Compound; Symmetry; System; expt.; Functional; Remark; Result
Er-substituted wurtzite GaN (8.33% cation-site substitution); -; stress-free, one quasi-random Ga44Er4N48 cell; -; r2SCAN+rVV10; not checked against measurements; "unit-cell parameter a 3.228 Å; unit-cell dimension along the c axis 5.209 Å"
charge-compensated Al/Ge co-doped polar orthorhombic Hf₀.₅Zr₀.₅O₂ (Pca2_1) with Al on 6.25% and Ge on 3.12% of cation sites and vacancies on 1.56% of O sites; -; stress-free, one quasi-random Zr15Hf14Al2GeO63 cell; -; DFT (LDA); not checked against measurements; "unit-cell parameter a 5.184 Å; b-axis lattice constant 4.961 Å; unit-cell dimension along the c axis 5.002 Å"
charge-compensated Y/Ge co-doped polar orthorhombic Hf₀.₅Zr₀.₅O₂ (Pca2_1) with Y on 6.25% and Ge on 3.12% of cation sites and vacancies on 1.56% of O sites; -; stress-free, one quasi-random Zr15Hf14Y2GeO63 cell; -; hybrid DFT (HSE06); not checked against measurements; "unit-cell parameter a 5.263 Å; b-axis lattice constant 5.063 Å; unit-cell dimension along the c axis 5.095 Å"
rock salt GaN with Hf on 12.5% of the cation sites and compensating vacancies on 4.17% of the cation sites; -; stress-free, one quasi-random Ga40Hf6N48 cell; -; r2SCAN+rVV10; not checked against measurements; unit-cell parameter a 4.273 Å
wurtzite AlN with Gd on 33.3% of the cation sites; -; stress-free, one quasi-random Al32Gd16N48 cell; -; DFT-PBEsol; not checked against measurements; "unit-cell parameter a 3.354 Å; unit-cell dimension along the c axis 5.221 Å"
polar orthorhombic (Pca21) ZrO2 with Sn on 18.8% of the cation sites; -; stress-free, one quasi-random Zr26Sn6O64 cell; -; DFT-PBEsol; not checked against measurements; "unit-cell parameter a 5.290 Å; b-axis lattice constant 5.042 Å; unit-cell dimension along the c axis 5.083 Å"
polar orthorhombic (Pca21) ZrO2 with Gd on 3.12% of the cation sites and Nb on 3.12% of the cation sites; -; stress-free, one quasi-random Zr30GdNbO64 cell; -; r2SCAN+rVV10; not checked against measurements; "unit-cell parameter a 5.278 Å; b-axis lattice constant 5.067 Å; unit-cell dimension along the c axis 5.090 Å"
wurtzite AlN with 25% Be and 25% Si on the cation sublattice; -; stress-free, one quasi-random Al24Be12Si12N48 cell; -; r2SCAN+rVV10; not checked against measurements; "unit-cell parameter a 3.000 Å; unit-cell dimension along the c axis 4.826 Å"
Ce-alloyed polar Pca2₁ HfO₂ with Ce on 37.5% of cation sites; -; stress-free, one quasi-random Hf20Ce12O64 cell; -; r2SCAN+rVV10; the polar phase is strongly distorted; "unit-cell parameter a 5.338 Å; b-axis lattice constant 5.194 Å; unit-cell dimension along the c axis 5.216 Å"
Hf₀.₅Zr₀.₅O₂ (polar orthorhombic Pca2₁) doped with Lu on 12.5% of the cation sublattice and charge-balanced by vacancies on 3.12% of O sites; -; stress-free, one quasi-random Hf14Zr14Lu4O62 cell; -; hybrid DFT (HSE06); not checked against measurements; "unit-cell parameter a 5.253 Å; b-axis lattice constant 5.075 Å; unit-cell dimension along the c axis 5.121 Å"
rs-MgO (16-f.u. supercell, 2 Mg replaced with Be); -; one quasi-random cell, (111) film at -2% biaxial strain, space group P1, pseudocubic axes a ≤ b ≤ c; -; r2SCAN+rVV10; not checked against measurements; "cell parameter a 4.118 Å; b-axis length 4.118 Å; length of lattice vector c 4.124 Å; cell volume per formula unit 17.48 Å^3; greatest deviation of any interaxial angle from 90° 1.0 °"
oxygen-deficient wurtzite Zn₀.₆₇Mg₀.₃₃O (4.17% of O sites vacant, no charge compensation); -; stress-free, one quasi-random Zn32Mg16O46 cell; -; r2SCAN+rVV10; not checked against measurements; "unit-cell parameter a 3.221 Å; unit-cell dimension along the c axis 5.107 Å"
Dy-substituted wurtzite GaN (25% cation-site substitution); -; stress-free, one quasi-random Ga36Dy12N48 cell; -; r2SCAN+rVV10; not checked against measurements; "unit-cell parameter a 3.339 Å; unit-cell dimension along the c axis 5.281 Å"
In-substituted wurtzite GaN (16.7% cation-site substitution); -; (0001) film at +2% biaxial strain, one quasi-random Ga40In8N48 cell; -; DFT-PBEsol; not checked against measurements; "unit-cell parameter a 3.306 Å; unit-cell dimension along the c axis 5.214 Å"
CoW₃B₃; #63; axes a < b < c; a = 3.173, b = 8.422, c = 10.728 Å (on the paper's own axes); DFT (r2SCAN); -; "a-axis lattice constant 3.168 Å; cell length b 8.411 Å; length of lattice vector c 10.726 Å"
Al₀.₆₇Sc₀.₃₃N with dual cation substitution by Ca (2.08%) and Hf (2.08%) in the layered-hexagonal (h-BN-type) phase, layers held planar; -; stress-free, one quasi-random Al30Sc16HfCaN48 cell; -; r2SCAN+rVV10; not checked against measurements; "unit-cell parameter a 3.453 Å; unit-cell dimension along the c axis 4.309 Å"
layered hexagonal (held flat) GaN with Sc on 50% of the cation sites; -; clamped to the wurtzite phase's (0001) plane at +1% biaxial strain, one quasi-random Ga24Sc24N48 cell; -; DFT (r2SCAN); not checked against measurements; "unit-cell parameter a 3.417 Å; unit-cell dimension along the c axis 4.678 Å"
rocksalt-structured AlN with 6.25% of its cation sites taken by Zn and 2.08% by Mo; -; stress-free, one quasi-random Al44Zn3MoN48 cell; -; DFT (LDA); not checked against measurements; unit-cell parameter a 4.037 Å
ε-dititanium nitride; -; -; a = 4.943, c = 3.036 Å (anti-rutile type, 298 K); RPBE; -; "a-axis lattice constant 4.9864 Å; length of lattice vector c 3.0537 Å"
zinc oxide; #186; wurtzite structure; -; DFT-PBEsol; -; "a-axis lattice constant 3.231 Å; length of lattice vector c 5.217 Å"
rocksalt-structured ZnO with substitutional Cd at a cation fraction of 25%; -; stress-free, one quasi-random Zn36Cd12O48 cell; -; DFT-PBEsol; not checked against measurements; unit-cell parameter a 4.386 Å
rs-MgO (16-f.u. supercell, 4 Mg replaced with Sr); -; one quasi-random cell, stress-free, space group Cm, pseudocubic axes a ≤ b ≤ c; -; DFT (LDA); not checked against measurements; "cell parameter a 4.419 Å; b-axis length 4.419 Å; length of lattice vector c 4.503 Å; cell volume per formula unit 21.98 Å^3; greatest deviation of any interaxial angle from 90° 0.6 °"
wurtzite AlN with 8.33% Ca and 8.33% Zr on the cation sublattice; -; (0001) film at +3% biaxial strain, one quasi-random Al40Ca4Zr4N48 cell; -; DFT-PBEsol; not checked against measurements; "unit-cell parameter a 3.310 Å; unit-cell dimension along the c axis 4.901 Å"
NiSc; #221; -; a = 3.171 Å (polycrystal, X-ray diffraction); DFT (r2SCAN); -; a-axis lattice constant 3.147 Å